| Compound | Symmetry | Theory | Mean atomic volume [Å^3/atom] | expt. |
|---|---|---|---|---|
| alpha-Na$_{2}$CO$_{3}$ | - | DFT (r2SCAN) | 12.0 | Na2CO3 (C2/m): volume = 11.52 Å³/atom (diffraction) |
| SrAg$_{2}$Al$_{2}$ | P4/nmm, No. 129 | hybrid DFT (HSE06) | 22.3 | - |
| La$_{4}$Ni$_{3}$Pt$_{3}$Mn$_{2}$Si$_{8}$ | C2, No. 5 | DFT (PBEsol) | 16.8 | - |
| YPd$_{6}$Bi | P4/mmm, No. 123 | DFT (r2SCAN) | 17.2 | - |
| NbO$_{2}$I | Pnma, No. 62 | r2SCAN+D3(BJ) | 19.3 | - |
| ScAu$_{3}$ | Pmmn, No. 59 | WC | 17.7 | - |
| HfTa$_{4}$C$_{4}$ | I4/m, No. 87 | SG4 | 12.3 | - |
| BaSr$_{2}$Te$_{2}$S | C2/c, No. 15 | r2SCAN+D3(BJ)+SOC | 35.7 | - |
| NbIr$_{2}$Cu | I4/mmm, No. 139 | DFT (r2SCAN) | 14.5 | - |
| ZnO | I4/m, No. 87 | hybrid DFT (HSE06) | 14.3 | ZnO (P63mc): volume = 11.90 Å³/atom (293 K, diffraction) |
| Sr4PSbICl | P2/m | DFT (r2SCAN) | 35.8 | - |
| Fr2I6Th | P-3m1 | DFT (r2SCAN) | 50.3 | - |
| YZnAsO | R$\bar{3}$m, No. 166 | DFT (PBEsol) | 17.0 | - |
| Mg$_{2}$CdZnSe$_{4}$ | Cm, No. 8 | DFT (PBEsol) | 25.7 | - |
| Ag$_{3}$AuHg$_{2}$O$_{8}$ | P$\bar{1}$, No. 2 | DFT (r2SCAN) | 13.0 | - |
| SrAu2SnS4 | I222 | BEEF-vdW | 27.5 | - |